Simulation summary

compound, space group, theory, volume [Å³/atom], experiment
ordered GeSb₂S₁.₅Te₂.₅, No. 6, DFT-LDA, 26.8, -
ordered Sn₀.₂₅Si₀.₇₅O₂, No. 5, DFT-LDA, 12.7, -
ordered Rb₀.₅K₀.₅Sn₄P₃O₁₂, No. 146, r2SCAN meta-GGA, 17.4, -
zinc blende ZnS, No. 216, DFT (PBEsol), 19.2, volume = 19.09 Å³/atom (diffraction)
indium antimonide-I, -, DFT (PBE), 36.4, volume = 34.12 Å³/atom (diffraction)
InSc2N3, P-3m1, DFT (PBE), 12.0, -
ordered NiSi₀.₅Ge₀.₅, No. 26, DFT (PBEsol), 12.5, -
Al₂MgO₄ spinel, -, MACE-MPA-0 (machine-learned potential), 9.7, volume = 9.45 Å³/atom (diffraction)